When antiperovskite HNa3Te is calculated with HSE06 hybrid DFT, the calculated widest DOS gap near the Fermi level EF is 3.510 eV and the calculated energy gap between occupied and unoccupied states is 3.510 eV.
We ran DFT (PBEsol) on CdHgSeTe3Zn2 (Cm) and found that its formation enthalpy is -0.36 eV atom⁻¹.
We ran r2SCAN+SOC on cadmium substituting for aluminum in AlAu (P-31m) (1/18 substitution) (remark: doubtful: it includes the strain energy of another functional's geometry) and found that its substitution energy is 0.89 eV.
When CTeY3 (Cmcm) is calculated with DFT (PBEsol) (remark: without LO-TO splitting), the highest optical phonon frequency at Γ is 430 cm⁻¹.
We ran PBEsol+SOC on CrMo2Co5 (Cmmm) and found that its magnetic moment per atom is 0.15 μB/atom.
We ran HISS on Al5Ti4(110) surface (I4/mmm) (18.3-Å-thick slab) and found that its calculated bandgap energy is 0.00 eV.
We ran MACE-MPA-0 (machine-learned potential) on Co2FeSb2Sc (Pmn21) and found that its shear modulus (VRH average) is 45.48 GPa, its aggregate Young's modulus Y (VRH) is 120.8 GPa, its Hill-averaged Poisson ratio is 0.329, its vL (polycrystal) is 4.969 km/s, its aggregate shear-wave velocity VS is 2.511 km/s and its elastic-constant Debye temperature TD is 321.4 K.
When S4Sc5Si(110) surface (I4/m) (5.8-Å-thick slab) is calculated with DFT (PBEsol), the electron work function is 2.90 eV.
We ran r2SCAN meta-GGA on palladium substituting for platinum (next to 3 Ni and 9 Pt) in Co3NiPt3 (R3m) (8.33% Pd-doped) and found that its electronic DOS in a window of about ±0.4 eV centered on the Fermi energy is 0.971 states/eV per atom, its spin polarisation near the Fermi level is -63.43 %, its net spin magnetic moment per cell is 29.16 μ_B and its largest local spin magnetic moment μ_spin is 2.124 μ_B.
We ran DFT (PBEsol) on a (10-10) film of Sc2Co3Al (about 9 Å thick (on the ordered crystal's own axes), with Fe for the outermost Co) and found that its electron work function is 3.43 eV.
We ran optB88-vdW on a neutral Cu interstitial in La3SO3 (R-3) (28-atom cell) (remark: doubtful) and found that its net spin magnetic moment per cell is 0.116 μ_B and its largest local spin magnetic moment μ_spin is 0.007 μ_B.
When Y2C electride (R-3m) is calculated with DFT (PBEsol), the volume is 22.2 Å3/atom. In the lab, Y2C (R-3m) shows a volume of 22.71 Å³/atom (diffraction).
We ran r2SCAN meta-GGA on AlInO8Os2 (P-1) and found that its magnetic moment per atom is 0.15 μB/atom.
We ran PBE0 on Ag2F4O2Ru (C2/m) and found that its calculated bandgap energy is 2.61 eV.
We ran r2SCAN meta-GGA on FOV(100) surface (P41212) (9.2-Å-thick slab) and found that its calculated bandgap energy is 0.29 eV.
When silver substituting for platinum in Ga2Pt2Zn (P-3m1) (16.7% Ag-doped) is calculated with r2SCAN+SOC, the electronic DOS in a window of about ±0.4 eV centered on the Fermi energy is 0.246 states/eV per atom.
We ran r2SCAN+D3(BJ) on neutral tellurium on the sulfur site (site 1 of 5) in Hf3S5Te3Zr (P3m1) (periodic cell with 48 atoms) and found that its electronic DOS in a window of about ±0.4 eV centered on the Fermi energy is 0.198 states/eV per atom.
We ran rev-vdW-DF2 on Ag2CuMg(110) surface (Fm-3m) (8.9-Å-thick slab) (remark: doubtful: the k-mesh, or the interpolation on it, may be too coarse) and found that its electron work function is 4.34 eV.
We ran r2SCAN meta-GGA on a (001) film of Mg5TiIr6 (about 13 Å thick ({110} on the underlying cubic axes), with Zn for the outermost Mg) and found that its electron work function is 4.37 eV.
We ran r2SCAN meta-GGA on KSTl(100) surface (P21/m) (11.1-Å-thick slab) and found that its ionisation energy is 3.52 eV.
When niobium substituting for titanium in O9RuSr3Ti2 (Cmmm) (1/4 substitution) is calculated with MS1, the electronic DOS in a window of about ±0.4 eV centered on the Fermi energy is 0.112 states/eV per atom, the net spin magnetic moment per cell is 3 μ_B and the largest local spin magnetic moment μ_spin is 1.133 μ_B.
When the (100) surface of PtPd3P (C2/m) (10.9 Å film) is calculated with HSE06 hybrid DFT, the electronic DOS in a window of about ±0.2 eV centered on the Fermi energy is 0.392 states/eV per atom.
When SbSe3Sn (R-3) is calculated with r2SCAN+D3(BJ), the median of the optical transition energies is 3.105 eV.
When MgO4Ti2 (I41/amd) is calculated with PBEsol+U, the electronic DOS in a window of about ±0.4 eV centered on the Fermi energy is 0.544 states/eV per atom.